Computed values

## WTiO₅ (Pmn2₁, No. 31), ε_biax = -1.6% in the (001) plane
DFT-PBE results
remark: doubtful
hole conductivity effective mass (directional harmonic mean): 2.653 m_e

## TaNbO5 (Pmn21), -3% biaxial strain in the (001) plane
DFT (LDA) results
volume per atom: 13.1 Å^3/atom

## ReMo₂WS₈ (Pmm2, No. 25), +1.5% uniaxial strain parallel to [001]
PBE+D3(BJ) results
length of lattice vector a: 3.127 Å
unit-cell parameter b: 12.04 Å
c-axis length: 5.538 Å
mass density: 6.516 g cm⁻³
mean nearest-neighbour distance: 2.395 Å
min. S–1NN distance: 2.376 Å

## Si₆CGe₅ (P3m1, No. 156), ε_biax = +3% in the (0001) plane
GFN1-xTB (tight binding) results
volume per atom: 21.8 Å^3/atom

## ZnMgO₂ (P3m1, No. 156), -2% uniaxial strain parallel to [0001]
DFT-PBE results
volume per atom: 12.3 Å^3/atom

## LaTeF (P4/nmm, No. 129)
DFT-PBEsol results
second-order elastic constant C13: 59.08 GPa
second-order elastic constant C33: 98.61 GPa
second-order elastic constant C44: 45.72 GPa

## NiCoTiSi₆ (P3m1, No. 156), at 5 gigapascals
PET-MAD-S 1.6 (machine-learned potential) results
volume per atom: 13.4 Å^3/atom

## Zn₂STe (R3m, No. 160), ε_biax = -0.8% in the (0001) plane
Stillinger-Weber (force field) results
strain-induced change in total energy: 2.045 meV atom⁻¹
mean in-plane stress (negative in compression): -1.733 GPa

## Ni₃PbS₄ (Pmmm, No. 47)
PET-OMat-S (machine-learned potential) results
VRH shear modulus G: 12.58 GPa
Young's modulus (Voigt–Reuss–Hill average): 35.52 GPa

## rock salt ZnO
PET-OMAD-S (machine-learned potential) results
volume per atom: 9.7 Å^3/atom
measured: ZnO (P63mc): volume = 11.90 Å³/atom (298 K, diffraction)

## TiMg₄SiO₈ (F4̄3m, No. 216)
MACE-MPA-0+D3(BJ) (machine-learned potential) results
remark: without LO-TO splitting
highest phonon wavenumber at q = 0 (without LO–TO splitting): 805 1/cm

## Ni6SbS2 (I4mm)
MACE-MPA-0 (machine-learned potential) results
remark: without LO-TO splitting
highest phonon wavenumber at q = 0 (without LO–TO splitting): 389 1/cm

## MgGeN₂ (P3m1, No. 156), ε_biax = +3% in the (0001) plane
RPBE results
volume per atom: 13.5 Å^3/atom

## HgNaBr₂ (R3̄m, No. 166)
LAK results
remark: doubtful: it includes the strain energy of another functional's geometry
formation enthalpy: -1.01 eV/atom

## SnSi₅C₆ (P3m1, No. 156)
DFT-PBE results
hole conductivity effective mass (directional harmonic mean): 0.618 m_e
VRH shear modulus G: 154.8 GPa
Young's modulus (Voigt–Reuss–Hill average): 365.9 GPa
second-order elastic constant C11: 417.2 GPa
second-order elastic constant C12: 95.38 GPa

## trigonal Se
DFT-PBE results
remark: doubtful
isotropic aggregate VP: 2.086 km/s
θD from elastic constants: 133.4 K
measured: longitudinal speed of sound = 3350 m/s (293 K), Debye temperature = 151 K (trigonal, measured at about half the Debye temperature)

## CsH₂SbO₄ (P2₁, No. 4), ε_biax = -1.5% in the (001) plane
PBE+D3 results
calculated smallest direct gap: 2.921 eV

## β-Si₃N₄, at a pressure of 4 GPa, P63 starting geometry
PBEsol0 results
calculated smallest direct gap: 6.717 eV
measured: Si3N4 (c (cubic), Fd-3m) at ambient pressure: band gap = 4.8 eV

## wurtzite GaN (P6₃mc, No. 186)
DFT-PBE results
static dielectric constant ε0: 10.9
measured: static permittivity = 9 (hexagonal, 298 K)

## rock salt BiSc
r2SCAN+SOC results
remark: without LO-TO splitting
highest phonon wavenumber at q = 0 (without LO–TO splitting): 188 1/cm

## Ge₂SbBiO₅ (P3m1, No. 156)
rev-vdW-DF2 results
mass density: 6.598 g cm⁻³
mean nearest-neighbour distance: 2.147 Å
length of lattice vector a: 3.354 Å
c-axis length: 14.37 Å
mean distance between the bismuth site and the 3 closest atoms: 2.595 Å

## SnCoH₃ (Cmcm, No. 63), +3% uniaxial strain parallel to [001]
PBE+D3(BJ) results
near-Fermi-level density of states (DOS, window half-width ≈ 0.2 eV): 0.394 states/eV per atom
strain-induced change in total energy: 2.196 meV atom⁻¹
uniaxial stress σ (positive in tension): 2.490 GPa

## Cu2S (Pn-3m)
r2SCAN+D3(BJ) results
average electron effective mass: 0.23 m_e

## MnFeNi2P2 (Pmn21), +2% uniaxial strain along [100]
DFT-PBEsol results
total magnetic moment per atom: 0.50 Bohr magnetons per atom